Sr2Ti6O11N2 in #8 by r2SCANh -> cell volume per atom 12.3 Å3/atom
K3Tb(PO4)2 in #11 by r²SCAN -> cell volume per atom 13.9 Å3/atom; vs experiment: volume 14.01 Å³/atom (293 K, diffraction)
LuPtGe in #62 by r²SCAN -> cell volume per atom 18.5 Å3/atom
IrPtB in #43 by r²SCAN -> cell volume per atom 12.5 Å3/atom
NaCuSn2 in #63 by r²SCAN -> cell volume per atom 23.8 Å3/atom
ordered Ba0.5Sr0.5Y2O4 in #26 by r²SCAN -> cell volume per atom 15.1 Å3/atom
Sc4Pt3Ga in #229 by r²SCAN -> cell volume per atom 17.9 Å3/atom
Sr3Ta2O8 in #88 by r²SCAN -> cell volume per atom 14.5 Å3/atom
Dy3AlS6 in Cmc21 by r²SCAN -> cell volume per atom 22.7 Å3/atom
orthorhombic dibarium silicate in #62 by r²SCAN -> cell volume per atom 16.0 Å3/atom; vs experiment: volume 15.84 Å³/atom (diffraction)
Al2Te4O11 in #14 by r2SCANh -> cell volume per atom 14.2 Å3/atom
orthorhombic calcium metagermanate perovskite by r²SCAN -> cell volume per atom 10.4 Å3/atom; vs experiment: volume 10.32 Å³/atom (diffraction)
SrNiO3 in P63mc by r²SCAN -> cell volume per atom 12.0 Å3/atom
Be2TeS in I-42d by r2SCAN+rVV10 -> cell volume per atom 18.1 Å3/atom
YNiAg in Cmcm by r²SCAN -> cell volume per atom 19.0 Å3/atom
Sc3PbS in #63 by r²SCAN -> cell volume per atom 21.7 Å3/atom
Y5N4 in #164 by DFT-LDA -> cell volume per atom 16.0 Å3/atom
corundum-type lutetium sesquisulfide by PBE0 -> cell volume per atom 23.9 Å3/atom
Cu3O2 in #166 by r²SCAN -> cell volume per atom 12.6 Å3/atom
Li4RhH4 in #87 by r²SCAN -> cell volume per atom 8.8 Å3/atom; vs experiment: volume 9.18 Å³/atom (diffraction)
Ti2ZnB2 in #65 by r²SCAN -> cell volume per atom 11.1 Å3/atom
CaGe2O5 in P-1 by r2SCANh -> cell volume per atom 11.3 Å3/atom; vs experiment: volume 11.35 Å³/atom (diffraction)
Cu2SiSe3 in #9 by B3LYP -> cell volume per atom 22.2 Å3/atom
GaS2 in #2 by HSE -> cell volume per atom 26.6 Å3/atom